Relaxed structures from a DFT study of Pt on Li's site in LiNbO3 (R3c)

They can include metastable forms and reference structures, such as a clean host or a free molecule. Learned potentials proposed many of the starting structures, and made any amorphous part.

A periodic cell (Li15Nb16O48Pt, charge -2, atomic moments summing to 0.9 μB), relaxed in r2SCAN with forces of up to 0.27 eV/Å left:
80
Lattice="-5.1376 -8.8986 0 -10.2753 0 0 -5.1376 -2.9662 -9.2559" pbc="T T T"
Li -15.497 -11.824 -9.215
Li -17.904 -7.364 -9.217
Li -12.819 -7.44 -9.233
Nb -18.118 -10.366 -8.663
Nb -15.366 -5.912 -8.589
Nb -12.87 -10.398 -8.509
Nb -10.256 -5.954 -8.524
O -14.563 -10.524 -7.656
O -11.953 -6.117 -7.684
O -9.61 -4.397 -7.655
O -11.858 -2.765 -7.659
O -12.153 -8.856 -7.648
O -17.321 -8.849 -7.629
O -14.422 -7.291 -7.648
O -9.294 -7.301 -7.63
O -6.8 -6.1 -7.65
O -14.731 -4.404 -7.583
O -9.354 -10.436 -7.461
O -6.795 -2.826 -7.548
Li -12.825 -4.419 -6.96
Li -15.43 -8.898 -6.91
Li -7.73 -4.47 -6.917
Li -10.296 -8.848 -6.844
Nb -7.613 -7.463 -6.298
Nb -5.111 -2.947 -6.269
Nb -12.874 -7.412 -6.228
Nb -10.33 -2.91 -6.245
O -8.406 -5.895 -5.357
O -13.514 -5.847 -5.383
O -11.281 -4.319 -5.373
O -8.634 -3.154 -5.363
O -16.063 -10.298 -5.279
O -10.984 -10.326 -5.291
O -13.83 -8.776 -5.332
O -8.7 -8.724 -5.285
O -16.28 -7.619 -5.312
O -11.185 -7.591 -5.343
O -6.122 -4.303 -5.328
O -13.723 -3.125 -5.32
Li -7.732 -1.512 -4.677
Li -7.684 -10.342 -4.612
Li -15.394 -5.918 -4.638
Li -10.29 -5.936 -4.611
Nb -10.248 -8.92 -3.958
Nb -7.713 -4.551 -4.031
Nb -12.833 -4.413 -3.933
Nb -15.368 -8.856 -3.789
O -14.565 -7.21 -3.24
O -11.838 -5.79 -3.093
O -6.646 -5.821 -3.1
O -9.236 -1.405 -3.075
O -11.946 -9.089 -3.014
O -6.844 -9.055 -3.046
O -9.625 -7.366 -2.987
O -9.369 -4.63 -3.022
O -4.224 -4.602 -3.025
O -6.985 -2.998 -3.026
O -12.14 -2.895 -3.032
O -4.138 -1.383 -3.019
Li -12.714 -7.395 -2.402
Li -7.748 -7.374 -2.412
Li -10.263 -2.992 -2.298
Li -5.092 -3.021 -2.305
Nb -7.554 -1.636 -1.736
Nb -5.058 -5.957 -1.646
Nb -10.283 -5.905 -1.61
Nb -2.606 -1.478 -1.594
O -6.537 -7.148 -0.9
Pt -15.24 -8.376 -0.763
O -13.6 -5.922 -0.751
O -5.946 -1.714 -0.751
O -8.448 -8.886 -0.66
O -11.311 -7.26 -0.737
O -5.771 -4.453 -0.689
O -10.979 -4.339 -0.73
O -3.528 -2.864 -0.698
O -8.694 -2.834 -0.705
O -11.181 -1.66 -0.734
O -13.346 -9.029 -0.618
O -8.709 -6.045 -0.615

A periodic cell (Li15Nb16O48Pt, atomic moments summing to 1 μB), relaxed in r2SCAN with forces of up to 0.18 eV/Å left:
80
Lattice="-5.1376 -8.8986 0 -10.2753 0 0 -5.1376 -2.9662 -9.2559" pbc="T T T"
Li -15.409 -11.824 -9.239
Pt -10.422 -11.73 -9.173
Li -12.821 -7.448 -9.223
Li -7.729 -7.403 -9.248
Nb -17.973 -10.347 -8.563
Nb -15.426 -5.989 -8.585
Nb -10.292 -5.912 -8.554
Nb -12.765 -10.469 -8.524
O -14.571 -10.587 -7.692
O -12.16 -8.858 -7.68
O -17.282 -8.799 -7.685
O -14.437 -7.292 -7.665
O -9.274 -7.268 -7.673
O -11.973 -6.126 -7.689
O -6.812 -6.067 -7.671
O -14.772 -4.34 -7.72
O -9.406 -10.449 -7.646
O -9.629 -4.394 -7.648
O -11.923 -2.827 -7.648
O -7.069 -2.785 -7.168
Li -15.396 -8.912 -6.955
Li -10.278 -8.829 -6.919
Li -7.806 -4.52 -6.871
Li -12.862 -4.439 -6.938
Nb -10.276 -2.893 -6.269
Nb -12.841 -7.425 -6.241
Nb -7.692 -7.402 -6.243
Nb -5.215 -2.968 -6.22
O -16.131 -10.289 -5.358
O -13.84 -8.787 -5.374
O -8.688 -8.749 -5.36
O -16.301 -7.574 -5.358
O -11.154 -7.571 -5.367
O -13.542 -5.89 -5.38
O -8.386 -5.848 -5.365
O -11.317 -4.316 -5.392
O -13.788 -3.15 -5.359
O -10.914 -10.291 -5.315
O -6.105 -4.352 -5.288
O -8.714 -3.152 -5.251
Li -12.834 -10.39 -4.689
Li -7.737 -10.379 -4.658
Li -10.283 -5.885 -4.661
Li -15.389 -5.933 -4.641
Nb -12.791 -4.431 -3.981
Nb -15.423 -8.886 -3.911
Nb -10.277 -8.852 -3.933
Nb -7.72 -4.455 -3.912
O -11.938 -9.056 -3.082
O -14.727 -7.349 -3.05
O -11.864 -5.799 -3.05
O -4.251 -4.619 -3.074
O -12.174 -2.894 -3.065
O -6.997 -2.894 -3.07
O -4.148 -1.344 -3.057
O -6.824 -9.056 -3.044
O -9.579 -7.317 -3.029
O -6.74 -5.813 -3.036
O -9.393 -4.604 -3.02
O -9.285 -1.343 -3.03
Li -5.13 -2.938 -2.359
Li -12.84 -7.419 -2.324
Li -7.694 -7.4 -2.302
Li -10.292 -2.943 -2.346
Nb -5.091 -5.826 -1.686
Nb -10.245 -5.922 -1.606
Nb -7.671 -1.51 -1.645
Nb -2.639 -1.482 -1.642
O -13.295 -8.798 -0.807
O -6.244 -7.19 -0.836
O -11.21 -1.685 -0.799
O -8.409 -8.84 -0.705
O -11.246 -7.238 -0.684
O -13.748 -6.093 -0.728
O -8.643 -6.088 -0.667
O -5.84 -4.378 -0.737
O -10.971 -4.338 -0.737
O -3.573 -2.865 -0.742
O -8.696 -2.81 -0.71
O -5.988 -1.675 -0.748

A periodic cell (Li15Nb16O48Pt, atomic moments summing to 1 μB), relaxed in r2SCAN with forces of up to 0.23 eV/Å left:
80
Lattice="-5.1376 -8.8986 0 -10.2753 0 0 -5.1376 -2.9662 -9.2559" pbc="T T T"
Li -12.845 -7.405 -9.241
Li -7.688 -7.365 -9.233
Pt -15.435 -3.111 -9.114
Nb -12.863 -10.37 -8.574
Nb -17.907 -10.341 -8.582
Nb -10.266 -5.938 -8.552
Nb -15.338 -5.841 -8.489
O -14.549 -10.569 -7.69
O -9.381 -10.579 -7.692
O -12.12 -8.902 -7.653
O -17.277 -8.839 -7.659
O -14.38 -7.343 -7.688
O -9.257 -7.294 -7.68
O -11.931 -6.154 -7.66
O -6.793 -6.103 -7.678
O -9.606 -4.39 -7.666
O -6.786 -2.908 -7.651
O -11.88 -2.849 -7.663
O -14.584 -4.739 -7.161
Li -15.389 -8.889 -6.932
Li -10.254 -8.899 -6.931
Li -12.711 -4.498 -6.874
Li -7.739 -4.479 -6.932
Nb -12.868 -7.437 -6.248
Nb -7.687 -7.384 -6.239
Nb -5.092 -3.002 -6.216
Nb -10.281 -2.943 -6.248
O -10.934 -10.356 -5.351
O -16.103 -10.312 -5.369
O -13.844 -8.814 -5.361
O -8.681 -8.766 -5.377
O -16.298 -7.579 -5.353
O -11.148 -7.631 -5.375
O -8.41 -5.857 -5.37
O -11.281 -4.329 -5.366
O -8.62 -3.132 -5.351
O -13.449 -5.962 -5.25
O -6.169 -4.295 -5.322
O -13.72 -3.097 -5.289
Li -12.825 -10.387 -4.655
Li -15.4 -5.909 -4.676
Li -10.293 -5.949 -4.653
Li -7.694 -10.338 -4.642
Nb -10.279 -8.863 -3.954
Nb -15.396 -8.897 -3.909
Nb -12.81 -4.433 -3.914
Nb -7.727 -4.446 -3.937
O -11.947 -9.088 -3.06
O -6.812 -9.086 -3.061
O -6.722 -5.792 -3.096
O -4.251 -4.603 -3.076
O -4.142 -1.366 -3.062
O -14.731 -7.356 -3.033
O -9.583 -7.364 -3.046
O -11.857 -5.818 -3.021
O -9.406 -4.638 -3.027
O -12.125 -2.921 -3.023
O -7.026 -2.91 -3.043
O -9.289 -1.371 -3.036
Li -12.842 -7.416 -2.355
Li -7.685 -7.406 -2.348
Li -10.269 -2.962 -2.269
Li -5.137 -2.961 -2.335
Nb -5.129 -5.862 -1.653
Nb -2.639 -1.477 -1.661
Nb -10.294 -5.888 -1.607
Nb -7.663 -1.515 -1.64
O -13.5 -8.863 -0.778
O -6.3 -7.087 -0.847
O -5.821 -4.324 -0.76
O -11.199 -1.769 -0.786
O -8.392 -8.836 -0.737
O -11.306 -7.318 -0.74
O -13.768 -6.117 -0.703
O -8.669 -6.093 -0.662
O -10.967 -4.417 -0.69
O -3.567 -2.85 -0.736
O -8.705 -2.842 -0.699
O -6.015 -1.643 -0.716
Li -5.123 -0.004 -0.001

A periodic cell (Li37Nb38O114Pt, charge +3), relaxed in r2SCAN:
190
Lattice="7.7065 10.3818 4.6279 12.8441 -1.4831 -4.6279 -5.1376 11.8649 -4.6279" pbc="T T T"
Pt 7.706 10.381 -9.075
O 8.392 8.991 -7.799
O 6.159 10.483 -7.799
O 8.566 11.671 -7.798
Li 5.127 8.887 -6.972
Li 10.29 8.895 -6.973
Li 7.702 13.361 -6.972
Nb 10.301 5.942 -6.234
Nb 2.564 10.353 -6.234
Nb 7.706 10.381 -6.157
Nb 10.253 14.848 -6.234
O 12.158 3.012 -5.372
O 9.276 4.583 -5.372
O 6.809 5.745 -5.376
O 11.956 5.755 -5.356
O 4.457 7.475 -5.379
O 9.583 7.494 -5.403
O 1.573 9.014 -5.357
O 6.73 8.997 -5.382
O 11.847 9.021 -5.379
O -0.903 10.211 -5.371
O 4.266 10.2 -5.403
O 9.392 10.23 -5.381
O 1.899 11.92 -5.373
O 6.994 11.919 -5.382
O 12.17 11.924 -5.377
O 4.138 13.476 -5.377
O 9.268 13.451 -5.403
O 6.813 14.649 -5.379
O 11.942 14.641 -5.372
O 9.588 16.376 -5.357
O 11.861 17.922 -5.372
Li 10.28 3.012 -4.649
Li 2.567 7.41 -4.626
Li 7.711 7.399 -4.625
Li 12.849 7.418 -4.626
Li 0.036 11.838 -4.649
Li 5.12 11.869 -4.625
Li 10.287 11.878 -4.625
Li 7.701 16.318 -4.626
Li 12.802 16.296 -4.649
Nb 10.156 0.123 -4.016
Nb -2.404 13.388 -4.016
Nb 15.364 17.632 -4.016
Nb 12.853 4.448 -3.92
Nb 7.731 4.456 -3.944
Nb -0.007 8.889 -3.92
Nb 5.118 8.895 -3.924
Nb 10.286 8.883 -3.924
Nb 2.561 13.322 -3.944
Nb 7.712 13.365 -3.924
Nb 12.824 13.366 -3.944
Nb 10.269 17.806 -3.92
O 8.6 -0.157 -3.051
O 5.819 1.541 -3.063
O 10.968 1.533 -3.07
O 3.554 3.087 -3.062
O 8.702 3.08 -3.072
O 13.853 3.075 -3.065
O 6.024 4.268 -3.059
O 11.168 4.26 -3.062
O 3.25 5.991 -3.058
O 8.39 5.986 -3.061
O 6.128 7.54 -3.066
O 11.274 7.527 -3.057
O -1.696 8.711 -3.065
O 3.449 8.719 -3.057
O 8.6 8.715 -3.071
O 13.736 8.717 -3.058
O 0.674 10.443 -3.062
O 5.816 10.439 -3.071
O 10.955 10.436 -3.066
O 16.099 10.434 -3.062
O -1.587 11.981 -3.07
O 3.557 11.987 -3.061
O 8.701 11.989 -3.071
O 13.841 11.982 -3.059
O 0.884 13.169 -3.072
O 6.034 13.168 -3.067
O 11.17 13.172 -3.061
O 16.305 13.167 -3.063
O -1.867 14.876 -3.051
O 3.252 14.894 -3.059
O 8.394 14.898 -3.056
O 13.532 14.895 -3.072
O 0.993 16.436 -3.063
O 6.131 16.436 -3.058
O 11.276 16.441 -3.062
O 16.384 16.425 -3.05
O 3.463 17.624 -3.063
O 13.737 17.63 -3.07
O 10.961 19.358 -3.065
O 13.53 5.983 -3.049
O 0.985 7.537 -3.049
O 8.602 17.624 -3.05
Li 7.689 1.497 -2.298
Li -0.004 5.95 -2.322
Li 5.138 5.95 -2.318
Li 10.278 5.932 -2.323
Li 15.399 5.92 -2.322
Li 2.567 10.379 -2.323
Li 7.706 10.381 -2.326
Li 12.828 10.374 -2.318
Li 0.021 14.838 -2.298
Li 5.152 14.821 -2.318
Li 10.273 14.833 -2.324
Li 15.408 14.809 -2.298
Li 7.723 19.275 -2.322
Nb 0.056 3.036 -1.683
Nb 5.17 3.018 -1.668
Nb 17.892 7.429 -1.683
Nb 15.35 11.867 -1.668
Nb 2.597 16.259 -1.668
Nb 5.169 20.679 -1.683
Nb 10.277 2.966 -1.62
Nb 2.563 7.413 -1.609
Nb 7.703 7.423 -1.62
Nb 12.848 7.412 -1.609
Nb -0.001 11.862 -1.62
Nb 5.145 11.863 -1.62
Nb 10.269 11.858 -1.62
Nb 7.706 16.319 -1.609
Nb 12.841 16.315 -1.62
O 1.795 0.033 -0.769
O 4.136 1.57 -0.779
O 1.686 2.787 -0.76
O 7.022 8.96 -0.754
O 17.292 8.967 -0.762
O 19.622 10.436 -0.769
O 9.279 10.5 -0.754
O 6.817 11.686 -0.754
O 17.122 11.697 -0.778
O 1.859 17.879 -0.778
O 4.138 19.391 -0.761
O 1.7 20.675 -0.769
O 6.8 2.786 -0.747
O 4.446 4.493 -0.739
O 9.584 4.507 -0.743
O 1.561 6.05 -0.747
O 11.85 6.049 -0.743
O 6.7 6.059 -0.749
O 4.238 7.233 -0.733
O 9.38 7.232 -0.747
O 14.529 7.227 -0.746
O 1.882 8.959 -0.744
O 12.167 8.953 -0.734
O 4.14 10.507 -0.747
O 14.435 10.503 -0.739
O 1.68 11.693 -0.742
O 11.952 11.673 -0.748
O 4.465 13.413 -0.749
O 9.597 13.407 -0.748
O 14.737 13.395 -0.748
O 11.854 14.945 -0.742
O 1.58 14.964 -0.748
O 6.712 14.959 -0.734
O 4.236 16.149 -0.738
O 9.385 16.138 -0.743
O 7.027 17.869 -0.747
Li 2.562 4.479 -0.002
Li 7.691 4.457 -0.02
Li 5.142 8.905 -0.034
Li 10.267 8.9 -0.035
Li 15.39 8.879 -0.002
Li 7.709 13.341 -0.035
Li 12.845 13.331 -0.02
Li 2.583 13.358 -0.02
Li 5.165 17.788 -0.002
Nb 5.139 5.939 0.701
Nb 10.266 5.903 0.67
Nb 2.547 10.403 0.67
Nb 7.706 10.381 0.687
Nb 12.836 10.38 0.701
Nb 5.142 14.825 0.701
Nb 10.304 14.838 0.67
O 3.461 5.74 1.578
O 5.823 7.475 1.588
O 10.965 7.468 1.567
O 3.553 9.015 1.567
O 8.701 9.015 1.551
O 13.847 9.026 1.578
O 6.024 10.202 1.551
O 11.163 10.203 1.588
O 8.392 11.926 1.552
O 6.131 13.465 1.588
O 8.598 14.66 1.567
O 5.809 16.378 1.578
Li 7.714 7.433 2.239
Li 5.149 11.847 2.239
Li 10.256 11.863 2.238

A periodic cell (Li37Nb38O114Pt, charge +1), relaxed in r2SCAN with forces of up to 0.18 eV/Å left:
190
Lattice="7.7065 10.3818 4.6279 12.8441 -1.4831 -4.6279 -5.1376 11.8649 -4.6279" pbc="T T T"
Pt 7.71 10.268 -9.081
O 6.144 10.41 -7.764
O 8.564 11.607 -7.784
O 8.534 8.632 -7.199
Li 7.713 13.33 -6.951
Li 5.126 8.884 -6.927
Li 10.406 8.866 -6.861
Nb 10.281 5.923 -6.227
Nb 7.765 10.329 -6.177
Nb 2.576 10.378 -6.225
Nb 10.258 14.851 -6.228
O 12.175 3.087 -5.377
O 9.275 4.551 -5.354
O 6.824 5.77 -5.355
O 11.97 5.758 -5.357
O 4.465 7.488 -5.362
O 1.585 9.022 -5.353
O 11.85 9.039 -5.356
O -0.883 10.215 -5.361
O 4.262 10.211 -5.369
O 1.893 11.925 -5.37
O 7.043 11.9 -5.383
O 12.157 11.931 -5.373
O 4.139 13.469 -5.365
O 9.278 13.454 -5.391
O 6.81 14.646 -5.371
O 11.943 14.66 -5.364
O 9.585 16.377 -5.354
O 11.861 17.92 -5.367
O 9.659 7.418 -5.257
O 6.705 9.041 -5.307
O 9.408 10.261 -5.281
Li 10.285 2.991 -4.634
Li 2.579 7.423 -4.618
Li 7.727 7.423 -4.634
Li 12.846 7.418 -4.616
Li 0.033 11.849 -4.629
Li 5.151 11.864 -4.627
Li 10.297 11.894 -4.589
Li 7.704 16.311 -4.616
Li 12.871 16.334 -4.618
Nb 10.242 0.051 -3.984
Nb -2.461 13.375 -4
Nb 7.722 4.451 -3.932
Nb 12.843 4.455 -3.921
Nb 0.007 8.888 -3.913
Nb 5.13 8.904 -3.9
Nb 10.297 8.899 -3.877
Nb 2.575 13.344 -3.913
Nb 7.71 13.342 -3.93
Nb 12.837 13.368 -3.929
Nb 10.281 17.811 -3.914
Nb 15.479 17.848 -3.845
O 8.622 -0.176 -3.054
O 3.549 3.091 -3.052
O 13.845 3.079 -3.057
O -1.596 11.98 -3.052
O 13.82 11.985 -3.057
O 0.876 13.166 -3.062
O 6.031 13.164 -3.064
O 11.164 13.175 -3.053
O 3.249 14.887 -3.062
O 8.392 14.891 -3.064
O 6.132 16.438 -3.061
O 11.281 16.449 -3.051
O 16.423 16.383 -3.067
O 8.603 17.629 -3.054
O 13.758 17.641 -3.055
O 5.818 1.537 -3.039
O 10.969 1.513 -3.036
O 8.696 3.084 -3.046
O 6.021 4.266 -3.037
O 11.163 4.262 -3.044
O 3.266 6.003 -3.045
O 8.382 5.98 -3.036
O 13.531 5.995 -3.039
O 1.002 7.535 -3.042
O 6.126 7.539 -3.029
O 11.294 7.538 -3.016
O -1.664 8.712 -3.032
O 3.447 8.731 -3.042
O 8.608 8.721 -3.027
O 13.746 8.729 -3.037
O 0.675 10.441 -3.043
O 5.82 10.443 -3.037
O 10.987 10.439 -3.009
O 16.099 10.445 -3.037
O 3.555 11.979 -3.048
O 8.702 11.989 -3.046
O 16.299 13.166 -3.046
O -1.886 14.861 -3.044
O 13.529 14.898 -3.048
O 0.992 16.433 -3.043
O 3.458 17.627 -3.044
O 10.968 19.349 -3.045
Li 7.703 1.478 -2.301
Li 5.141 5.944 -2.301
Li 10.28 5.936 -2.314
Li 15.4 5.924 -2.318
Li 0 5.966 -2.3
Li 2.566 10.383 -2.307
Li 7.706 10.385 -2.295
Li 12.845 10.382 -2.288
Li 0.019 14.836 -2.29
Li 5.135 14.831 -2.318
Li 10.28 14.84 -2.317
Li 15.414 14.832 -2.318
Li 7.735 19.273 -2.309
Nb 0.005 3.046 -1.675
Nb 17.907 7.43 -1.663
Nb 5.185 20.681 -1.664
Nb 5.154 3.001 -1.644
Nb 10.276 2.961 -1.611
Nb 2.577 7.424 -1.595
Nb 7.7 7.416 -1.598
Nb 12.854 7.407 -1.589
Nb 0 11.882 -1.614
Nb 5.141 11.87 -1.603
Nb 10.276 11.871 -1.6
Nb 15.363 11.887 -1.621
Nb 2.556 16.334 -1.593
Nb 7.713 16.321 -1.614
Nb 12.86 16.334 -1.614
O 19.371 10.733 -0.872
O 4.115 1.573 -0.758
O 17.279 8.958 -0.752
O 4.446 13.412 -0.751
O 6.714 14.964 -0.768
O 4.256 16.144 -0.754
O 1.7 20.577 -0.784
O 1.812 -0.011 -0.748
O 1.646 2.758 -0.728
O 6.79 2.784 -0.732
O 4.438 4.491 -0.724
O 9.584 4.506 -0.727
O 6.707 6.043 -0.728
O 11.857 6.046 -0.725
O 1.594 6.061 -0.722
O 4.256 7.24 -0.723
O 9.385 7.229 -0.733
O 14.546 7.24 -0.736
O 12.161 8.947 -0.71
O 1.886 8.966 -0.727
O 7.027 8.955 -0.726
O 4.144 10.51 -0.726
O 9.281 10.508 -0.725
O 14.4 10.505 -0.737
O 1.678 11.696 -0.728
O 6.815 11.684 -0.733
O 11.945 11.693 -0.712
O 17.009 11.722 -0.669
O 9.594 13.419 -0.735
O 14.691 13.425 -0.741
O 1.569 14.95 -0.737
O 11.861 14.971 -0.733
O 9.397 16.151 -0.749
O 1.9 17.852 -0.715
O 7.027 17.869 -0.739
O 4.159 19.408 -0.699
Li 7.691 4.44 0.019
Li 2.546 4.459 0.004
Li 5.146 8.911 -0.013
Li 10.268 8.899 -0.013
Li 15.398 8.906 0.014
Li 2.572 13.367 -0.002
Li 7.698 13.362 -0.03
Li 12.828 13.353 0.002
Li 5.14 17.789 0.03
Nb 5.138 5.931 0.711
Nb 10.253 5.901 0.687
Nb 2.554 10.413 0.697
Nb 7.718 10.383 0.719
Nb 12.84 10.378 0.713
Nb 5.122 14.86 0.682
Nb 10.293 14.855 0.689
O 6.156 13.497 1.489
O 3.458 5.739 1.582
O 5.817 7.468 1.592
O 10.964 7.461 1.586
O 3.564 9.016 1.577
O 8.7 9.005 1.577
O 13.848 9.023 1.584
O 6.031 10.207 1.578
O 11.162 10.205 1.606
O 8.393 11.927 1.582
O 8.598 14.703 1.554
O 5.84 16.369 1.58
Li 5.168 11.907 2.245
Li 10.256 11.876 2.261
Li 7.695 7.422 2.353

A periodic cell (Li37Nb38O114Pt, charge -1), relaxed in r2SCAN:
190
Lattice="7.7065 10.3818 4.6279 12.8441 -1.4831 -4.6279 -5.1376 11.8649 -4.6279" pbc="T T T"
O 8.403 8.953 -7.614
O 6.056 10.502 -7.541
O 8.627 11.782 -7.475
Li 5.116 8.878 -6.893
Li 10.286 8.936 -6.946
Li 7.683 13.388 -6.862
Nb 10.26 5.941 -6.241
Nb 2.566 10.382 -6.223
Nb 7.692 10.393 -6.217
Nb 10.283 14.8 -6.245
O 9.279 4.564 -5.372
O 11.941 5.74 -5.373
O 6.83 5.781 -5.36
O 4.469 7.482 -5.354
O 1.586 8.998 -5.356
O 11.827 9.029 -5.373
O -0.833 10.172 -5.389
O 12.143 11.938 -5.363
O 4.147 13.452 -5.361
O 6.805 14.639 -5.356
O 11.97 14.658 -5.375
O 9.605 16.362 -5.369
O 11.846 17.894 -5.365
O 12.218 2.988 -5.34
O 9.586 7.467 -5.339
O 6.72 9.016 -5.309
O 4.232 10.205 -5.334
O 9.369 10.197 -5.321
O 1.87 11.912 -5.344
O 7.001 11.915 -5.294
O 9.283 13.482 -5.318
Li 10.299 2.939 -4.64
Li 2.592 7.424 -4.612
Li 7.711 7.421 -4.589
Li 12.827 7.405 -4.626
Li -0.047 11.887 -4.612
Li 5.125 11.859 -4.587
Li 10.266 11.865 -4.617
Li 7.731 16.295 -4.633
Li 12.86 16.312 -4.62
Nb -2.696 13.381 -3.975
Nb 10.25 -0.05 -3.887
Nb 12.838 4.421 -3.937
Nb 7.712 4.462 -3.919
Nb 0.013 8.885 -3.911
Nb 5.152 8.902 -3.903
Nb 10.264 8.909 -3.914
Nb 2.569 13.346 -3.915
Nb 7.696 13.338 -3.895
Nb 12.832 13.36 -3.924
Nb 10.278 17.782 -3.93
Nb 15.419 17.851 -3.918
O 3.599 3.102 -3.075
O 11.158 4.255 -3.055
O 13.514 5.985 -3.062
O 11.261 7.533 -3.054
O 13.719 8.717 -3.053
O 13.805 11.985 -3.064
O -1.59 12.053 -3.065
O 11.161 13.18 -3.053
O -1.907 14.891 -3.054
O 3.262 14.888 -3.052
O 13.533 14.903 -3.051
O 16.406 16.453 -3.06
O 8.596 17.601 -3.055
O 8.549 -0.174 -3.04
O 5.827 1.536 -3.048
O 10.956 1.514 -3.03
O 8.692 3.091 -3.036
O 13.826 3.093 -3.016
O 6.042 4.29 -3.048
O 3.276 6.002 -3.046
O 8.391 5.998 -3.042
O 0.997 7.524 -3.037
O 6.13 7.546 -3.002
O -1.674 8.733 -3.047
O 3.458 8.727 -3.045
O 8.598 8.731 -3.016
O 0.67 10.44 -3.049
O 5.823 10.441 -3.016
O 10.957 10.445 -3.031
O 16.074 10.448 -3.041
O 3.56 11.985 -3.041
O 8.686 11.984 -3.016
O 0.896 13.185 -3.039
O 6.023 13.18 -3.007
O 16.307 13.165 -3.029
O 8.391 14.891 -3.039
O 1.003 16.432 -3.046
O 6.127 16.413 -3.049
O 11.273 16.433 -3.042
O 3.473 17.622 -3.045
O 13.742 17.637 -3.048
O 10.95 19.32 -3.035
Li 7.696 1.488 -2.31
Li -0.01 5.931 -2.286
Li 5.157 5.931 -2.291
Li 10.272 5.928 -2.335
Li 15.387 5.909 -2.319
Li 2.554 10.396 -2.299
Li 12.838 10.375 -2.307
Li -0.027 14.83 -2.335
Li 5.131 14.827 -2.282
Li 10.281 14.826 -2.305
Li 15.415 14.845 -2.318
Li 7.778 19.244 -2.316
Li 7.709 10.388 -2.211
Nb 0.101 2.943 -1.653
Nb 5.24 20.61 -1.699
Nb 10.275 2.932 -1.628
Nb 5.149 2.967 -1.602
Nb 2.585 7.426 -1.6
Nb 7.712 7.447 -1.572
Nb 12.836 7.394 -1.617
Nb 17.937 7.408 -1.621
Nb -0.047 11.886 -1.633
Nb 5.143 11.86 -1.581
Nb 10.272 11.869 -1.592
Nb 15.376 11.896 -1.596
Nb 2.563 16.309 -1.598
Nb 7.717 16.311 -1.604
Nb 12.864 16.324 -1.61
O 19.165 10.677 -0.886
O 1.825 2.954 -0.765
O 11.855 6.017 -0.751
O 14.382 10.483 -0.761
O 9.618 13.453 -0.766
O 1.657 20.518 -0.768
O 2.089 -0.035 -0.746
O 4.172 1.628 -0.736
O 6.836 2.786 -0.741
O 4.486 4.533 -0.741
O 9.586 4.491 -0.735
O 1.597 6.073 -0.714
O 6.735 6.059 -0.715
O 9.405 7.229 -0.735
O 14.513 7.227 -0.736
O 4.261 7.257 -0.725
O 12.153 8.938 -0.743
O 17.259 8.907 -0.675
O 1.875 8.96 -0.735
O 7.072 8.972 -0.66
O 4.127 10.502 -0.725
O 9.277 10.528 -0.704
O 1.643 11.682 -0.739
O 6.792 11.66 -0.684
O 11.947 11.697 -0.719
O 4.441 13.403 -0.714
O 14.678 13.443 -0.743
O 1.584 14.941 -0.728
O 6.717 14.952 -0.742
O 11.868 14.972 -0.73
O 4.255 16.131 -0.74
O 9.393 16.156 -0.724
O 1.894 17.837 -0.721
O 7.017 17.847 -0.73
O 4.155 19.389 -0.739
O 16.947 11.739 -0.621
Li 7.695 4.437 0.005
Li 2.632 4.506 0.024
Li 5.164 8.928 0.023
Li 10.267 8.911 -0.039
Li 15.379 8.889 0.015
Li 2.548 13.339 0.01
Li 7.72 13.347 -0.028
Li 12.834 13.363 0.021
Li 5.128 17.778 0.031
Nb 5.148 5.934 0.706
Nb 10.263 5.863 0.667
Nb 2.541 10.398 0.698
Nb 12.871 10.373 0.689
Nb 5.138 14.835 0.706
Nb 10.293 14.848 0.703
Nb 7.743 10.426 0.849
O 8.532 12.096 1.364
O 8.754 8.973 1.539
O 11.186 10.173 1.55
O 6.18 13.5 1.535
O 3.468 5.753 1.571
O 11.027 7.417 1.551
O 5.819 7.481 1.575
O 3.539 9.023 1.588
O 13.84 9 1.577
O 5.985 10.218 1.567
O 8.622 14.698 1.601
O 5.818 16.382 1.576
Li 5.103 11.914 2.222
Li 10.393 11.862 2.229
Li 7.689 7.41 2.322
Pt 7.862 10.899 3.843
